PBEsol predicts that orthorhombic In2AlP2Sb [Imm2, #44] has a calculated band gap of 0.29 eV.
r2SCAN predicts that a neutral N vacancy (site 3 of 6) in Hf2TiNb3N6 [P3m1] (48-atom cell, from the pure elements) has an energy of formation of 3.22 eV.
PBE gives C_N (site 6 of 8) in monoclinic ordered Ge0.5Si2.5N4 [Pm, #6] (substituted fraction x = 1/16) a net spin magnetisation per cell of 0.999 μ_B and a max. atomic spin moment m_s of 0.354 μ_B.
LDA predicts that Ge_Al in tetragonal NaAlSi [P4/nmm, #129] (substituted fraction x = 1/8) (remark: doubtful: it includes the strain energy of another functional's geometry) has a substitution energy E_sub of 0.63 eV.
PBEsol predicts that Heusler TiAlRu2 [Fm-3m] has a DOS within ~0.2 eV of E_F of 0.879 states/eV per atom and a Fermi velocity averaged over the Fermi surface of 3.371 10⁵ m/s.
HSE06 predicts that the MgO (001) surface (film 6.4 angstroms in thickness) has a conduction band minimum below the vacuum level of 1.54 eV. In the lab, MgO (Fm-3m) shows an electron affinity of 1 eV.
PBE gives the rutile RuO2 (100) surface (film 8.9 angstroms in thickness) a specific surface energy of 1.37 J m-2.
PBEsol gives the rhombohedral Nb2WMo2 (0001) surface [R-3m, #166] (film 4.6 angstroms in thickness) an average nearest-neighbour interatomic distance of 2.490 Å, a separation of the film's two opposite outermost atomic planes of 3.167 Å and a closest atom–atom distance of 2.428 Å.
PET-OMAD-S (machine-learned potential) predicts that TaTiRu2 [P4/mmm] has a volume per atom of 14.8 A^3/atom.
optB86b-vdW gives V substituting for Ti in Ti2CN [R-3m] (1 in 14) a DOS within ~0.4 eV of E_F of 0.337 states/eV per atom.
PET-OMat-S (machine-learned potential) gives the (001) surface of ZrGeO4 [I41/a] (7.9 Å film) a specific surface energy of 0.84 J m-2.
MACE-MPA-0+D3(BJ) (machine-learned potential) predicts that a free-standing 2D crystal of rhombohedral Bi2Te3 [R-3m, #166] (N = 3 layers) has a cleavage energy of 0.48 J m-2.
r2SCAN gives B_Ge in orthorhombic BaHgGeSe4 [Ama2, #40] (substituted fraction x = 1/4) a calculated widest DOS gap near the Fermi level E_F of 1.148 eV and a calculated HOMO-LUMO gap of 0.343 eV. Experimentally, undoped BaHgGeSe4 (Ama2) has a band gap of 2.49 eV (powder).
r2SCAN predicts that Si_As (site 2 of 2) in monoclinic ordered TaAs0.75P0.25 [C2, #5] (substituted fraction x = 1/12) (remark: doubtful) has a calculated HOMO-LUMO gap of 0.000 eV.
PBEsol gives the tetragonal Fe3MnPtNi (110) surface [P4mm, #99] (film 3.6 angstroms in thickness) an E_vac − E_F of 4.70 eV.
PBE predicts that monoclinic ordered Mg0.5Zn0.5SiN2 [Pc, #7] has a unit-cell parameter a of 5.048 Å, a b lattice parameter of 6.400 Å and a length of lattice vector c of 5.301 Å.
MACE-MPA-0 (machine-learned potential) predicts that neutral Va_O (site 5 of 8) in triclinic ordered ZnIn0.5Al1.5O4 [P1, #1] (relative to the pure elements, supercell of 28 atoms) has an energy of formation of 4.85 eV.
AM05 predicts that monoclinic ordered In0.75Al0.25P0.75Sb0.25 [Cm, #8] has a volume per atom of 26.7 A^3/atom.
MACE-MPA-0 (machine-learned potential) predicts that monoclinic CdCuSeSO8 [Cm, #8] has a frequency of the highest optical mode at Γ in the computed cell of 1054 cm-1.
r2SCAN gives N_O (site 3 of 4) in monoclinic LaScSi2O7 [C2, #5] (x_N = 7.14%) a calculated widest DOS gap near the Fermi level E_F of 2.532 eV and a calculated HOMO-LUMO gap of 1.643 eV.
LDA gives the tetragonal WGeSi (100) surface [I4mm, #107] (film 9.9 angstroms in thickness) a DOS within ~0.2 eV of E_F of 0.586 states/eV per atom.
PBEsol gives cubic CoTi [Pm-3m, #221] (remark: doubtful) a unit-cell parameter a of 2.932 Å, a mass density of 7.037 g/cm3, an average nearest-neighbour interatomic distance of 2.539 Å and a closest atom–atom distance of 2.539 Å. Measurements on it find a = 2.99 Å (A2, probably ordered as B2 type).
PET-OMat-S (machine-learned potential) predicts that neutral Va_Sb (site 2 of 3) in tetragonal La2MnSb4 [P-4m2, #115] (relative to the pure elements, supercell of 28 atoms) has an energy of formation of 1.27 eV.
PBEsol gives trigonal AuInTe2 [P3m1, #156] a lowest zone-center optical phonon frequency (negative if imaginary) of 21.07 cm-1.
r2SCAN predicts that the orthorhombic RuCo3Ni2 (110) surface [Pmmm, #47] (film 4.1 angstroms in thickness) has a DOS within ~0.2 eV of E_F of 0.931 states/eV per atom, a spin polarization near the Fermi level of -40.72 % and a max. atomic spin moment m_s of 1.996 μ_B.
PBE0@PBE predicts that the (111) surface of Cs2SnI6 [Fm-3m] (7.0 Å film) has a conduction band minimum below the vacuum level of 4.67 eV.
PBE gives monoclinic PtZn [C2/m, #12] a unit-cell parameter a of 4.068 Å, a b lattice parameter of 4.061 Å, a length of lattice vector c of 3.540 Å, a mass density of 14.79 g/cm3, an average nearest-neighbour interatomic distance of 2.694 Å and a Zn–neighbour distance averaged over the 12 closest atoms of 2.755 Å.
PBE gives the orthorhombic MoB4 (110) surface [Immm, #71] (film 7.6 angstroms in thickness) a specific surface energy of 1.99 J m-2.
PET-MAD-S 1.6 (machine-learned potential) predicts that Sc3InN4 [Pm-3m] has a volume per atom of 11.7 A^3/atom.
PBEsol gives Fe2CoNi [P4/mmm] an E_form of 0.01 eV atom⁻¹.
PBE+D3(BJ) gives orthorhombic WTe2 [Pmn2_1, #31] an E_form of -0.09 eV atom⁻¹. Experimentally, it has a formation enthalpy of -38 kJ/mol, or -0.131 eV/atom (single crystal, 298.15 K, fluorine combustion calorimetry).
PBE+D3(BJ) predicts that monoclinic Sb2S3 [C2/m, #12] has a volume per atom of 23.8 A^3/atom. As measured, Sb2S3 (Pnma) has a volume of 24.41 Å³/atom (diffraction).